- ThAu2Ge2 [P4/nmm]: SevenNet-0 (machine-learned potential) (remark: doubtful: it relaxed to a cell whose proportions differ from the given one's by over 8%) heat of formation -0.48 eV per atom
- VNb2TaO8 [P2/m], +1% uniaxial strain along [100]: DFT (PBE) mean atomic volume 11.6 Å³/atom
- Mo2SSe3 [P-6m2], +0.75% biaxial strain in the (0001) plane: PBE+D3(BJ) directionally averaged hole effective mass (harmonic mean) 1.011 mₑ, strain energy 1.485 meV/atom, mean in-plane stress σ∥ (positive = tensile) 1.755 GPa
- NiZnSn2 [P-3m1]: SevenNet-l3i5 (machine-learned potential) (remark: without LO-TO splitting) top zone-centre optical mode 211 cm^-1
- Heusler MgNi2In, +1.5% biaxial strain in the (001) plane, other dimensions held: MACE-MPA-0 (machine-learned potential) strain energy 4.446 meV/atom, mean in-plane stress σ∥ (positive = tensile) 3.075 GPa
- Ti4S7Te [R3m]: GLLB-SC calculated bandgap 0.36 eV
- Li2TaAsO6 [R3], on the lattice of Li2TaNbO6: DFT (PBEsol) directionally averaged hole effective mass (harmonic mean) 5.927 mₑ
- Cr3SiO8 [Pmmm]: DFT (PBE) lattice constant a 2.850 Å, b-axis lattice constant 6.231 Å, unit-cell parameter c 6.264 Å, density ρ 4.659 g/cm3, average distance from each atom to its closest neighbor 1.864 Å
- ScInGa2O6 [P-3m1]: DFT (LDA) heat of formation -2.50 eV per atom
- Bi2Te3-type In2Te3, -1.2% biaxial strain in the (0001) plane: PBE+D3(BJ) mean atomic volume 29.6 Å³/atom; vs lab value: unstrained In2Te3 (F-43m): volume = 35.18 Å³/atom (diffraction)
- NbSSe [R3m]: r2SCAN+D3(BJ) (remark: doubtful) mean density of states in a window of roughly ±0.2 eV centred on EF 0.910 states/eV per atom
- fcc Fe [Fm-3m]: LAK (remark: not the ground state) net spin moment 2.89 μ_B/atom; vs lab value: Fe (fcc, Fm-3m): saturation moment per atom = 2.5 μB (film, metastable fcc, epitaxial, high-spin, lattice constant 3.65 A)
- SiGe [P21/m], +2.4% biaxial strain in the (001) plane: DFT (r2SCAN) mean atomic volume 22.3 Å³/atom
- SrCaHfBiO6 [F-43m]: DFT (PBE) heat of formation -2.41 eV per atom
- Hf3ZrN2 [Amm2], at 10 GPa: DFT (PBEsol) mean atomic volume 14.6 Å³/atom
- BaPbTi2O6 [P4mm]: DFT (r2SCAN) (remark: doubtful) unit-cell parameter c 8.104 Å